zinc-blende GaP (F-43m) was studied in DFT-LDA, where its calculated VBM–CBM gap equals 1.43 eV. In the lab, it shows a band gap of 2.26 eV (approximate). LuGaO3 (P63/mmc) (+1.5% shear deformation between [0001] and [11-20]) was studied in HSE06@PBE, where its calculated VBM–CBM gap equals 4.02 eV. Within GGA-PBE, Ni3CuAl4 (R-3m) (-2% (0001) biaxial strain) is found to have a calculated VBM–CBM gap of 0.00 eV. WMoSeTe3 (P3m1) (+1.2% biaxial strain in the (0001) plane) was studied in PBE0@PBE, where its calculated VBM–CBM gap equals 1.59 eV. ThCN (C2/m) (+2% biaxial strain parallel to (100), zero out-of-plane strain) was studied in GGA-PBEsol, where its calculated VBM–CBM gap equals 1.59 eV. SbI2 (I4/mmm) was studied in PBE+D3, where its calculated VBM–CBM gap equals 0.00 eV. Within GGA-PBE, WMoO6 (P4/n) is found to have a calculated VBM–CBM gap of 0.53 eV. SrCdF4 (R-3m) (at 4 GPa) was studied in PBE0@PBE, where its calculated VBM–CBM gap equals 7.24 eV. beta-Ag2Te (+1.5% (001) biaxial strain) was studied in r²SCAN, where its calculated VBM–CBM gap equals 0.00 eV. As measured, unstrained Ag2Te (α, monoclinic, P21/c) has a band gap of 0.1 eV. Within PBE0@PBE, ZrI4 (C2/c) (-0.75% (001) biaxial strain) is found to have a calculated VBM–CBM gap of 3.40 eV. AsPN2Cl4 (Cm) was studied in HSE06@PBE, where its calculated VBM–CBM gap equals 4.32 eV. Within GGA-PBE, Pb2HfTiO6 (Pmm2) (+2% uniaxial deformation along [010]) is found to have a calculated VBM–CBM gap of 2.30 eV. Pb2ZrTiO6 (P4mm) was studied in RPBE, where its calculated VBM–CBM gap equals 2.44 eV. Hf3TiNb2N6 (C2/m) (+1.5% uniaxial deformation along [001]) was studied in GGA-PBEsol, where its calculated VBM–CBM gap equals 0.00 eV. SbNbSe2Te2 (P-6m2) was studied in GGA-PBEsol, where its calculated VBM–CBM gap equals 0.00 eV. Within GGA-PBEsol, Y2InGaSe6 (P-6m2) (at 16 GPa) is found to have a calculated VBM–CBM gap of 0.00 eV. BaCaF4 (P4/mmm) was studied in HSE06@PBE, where its calculated VBM–CBM gap equals 8.28 eV. CsBaI3 (Pnma) (-1.5% uniaxial deformation along [001]) was studied in MS2, where its calculated VBM–CBM gap equals 4.15 eV. PbCdTe2 (R-3m) (-2.4% uniaxial strain along [0001]) was studied in DFT-LDA, where its calculated VBM–CBM gap equals 0.00 eV. GaAl4As5 (Cm) (-2% uniaxial deformation along [001]) was studied in PBE0@PBE, where its calculated VBM–CBM gap equals 2.50 eV. Within GGA-PBE, CdPtInPb (F-43m) is found to have a calculated VBM–CBM gap of 0.00 eV. FeCoPtNi (Pmmm) was studied in rVV10, where its calculated VBM–CBM gap equals 0.00 eV. Within HSE06@PBE, AlBP2 (Amm2) is found to have a calculated VBM–CBM gap of 1.09 eV. Within GW (G₀W₀@LDA), 2H-WSe2 (remark: doubtful) is found to have a calculated VBM–CBM gap of 1.62 eV. In experiments on WSe2 (P63/mmc), the band gap is 1.2 eV (n-type). SnSi2 (P3m1) was studied in DFT-LDA, where its calculated VBM–CBM gap equals 0.00 eV. TiMoCoAu (P4mm) (-1.6% (001) biaxial strain) was studied in GGA-PBE, where its calculated VBM–CBM gap equals 0.00 eV. Within GGA-PBE, TiNbSi4 (F222) (under uniaxial strain of +1.6% in the [100] direction, other dimensions fixed) is found to have a calculated VBM–CBM gap of 0.00 eV. GaAl3O6 (R-3) (-1% (0001) biaxial strain) was studied in PBE0@PBE, where its calculated VBM–CBM gap equals 7.23 eV. Measurements on GaAl3O6 (alloy, R-3c) find a band gap of 7.88 eV (film, XPS energy-loss onset). Nb4AlN3 (P63/mmc) was studied in GGA-PBEsol, where its calculated VBM–CBM gap equals 0.00 eV. Within HSE06@PBE, In2Ga2SSe3 (P3m1) (at 0.5 GPa) is found to have a calculated VBM–CBM gap of 1.31 eV. WMoS2Se2 (P3m1) was studied in DFT-LDA, where its calculated VBM–CBM gap equals 0.66 eV. In experiments on WMoS2Se2 (alloy, P63/mmc), the optical gap is 1.74 eV (nanostructure, UV-Vis absorbance). PX-phase PbTiO3 was studied in r2SCANh, where its calculated VBM–CBM gap equals 3.51 eV.